| crystal | space group | system | theory | cell volume per atom [A^3/atom] | experiment |
|---|---|---|---|---|---|
| RuAl7 | P4/mmm | - | vdW-DF | 16.0 | - |
| SrZn2Al2 | I4/mmm | - | r2SCAN meta-GGA | 20.3 | - |
| Co1 Pt2 | Immm | - | r2SCAN meta-GGA | 14.1 | - |
| Ni1 Zn3 | I4/mmm | - | MACE-MPA-0 (machine-learned potential) | 13.1 | - |
| Ag2 O3 | Fdd2 | biaxial ε_∥ = -3%, (100) plane | HSE06 hybrid DFT | 12.2 | unstrained Ag2 O3 (Fdd2): volume 12.36 Å³/atom (diffraction) |
| 4H hexagonal Ag | - | biaxial ε_∥ = +1%, (0001) plane | r2SCAN-L | 18.0 | unstrained Ag (P63/mmc): volume 18.04 Å³/atom (diffraction) |
| Al1 O4 Ta1 | Cmmm | - | DFT-LDA | 10.1 | Al1 O4 Ta1 (C2/m): volume 11.73 Å³/atom (diffraction) |
| zinc-blende InSb | F-43m | - | DFT (PBEsol) | 34.6 | volume 34.12 Å³/atom (diffraction) |
| P2 Ru3 | P-3m1 | - | DFT (PBEsol) | 13.5 | - |
| TaPdRhAl | I4/mmm | - | rSCAN | 14.7 | - |
| Al2 Ru1 | I4/mmm | - | r2SCAN+SOC | 13.7 | - |
| Pt8 Sn1 | I4/mmm | - | r2SCAN+rVV10 | 15.5 | - |